Compound; Space group; experiment; Theory; Mean atomic volume [Å³/atom]
tetragonal TlHgInTe4; I-4; -; r²SCAN; 37
beta-cadmium hydroxide; -; Cd(OH)2 (Cm): volume 9.85 Å³/atom (diffraction); r2SCAN+D4; 10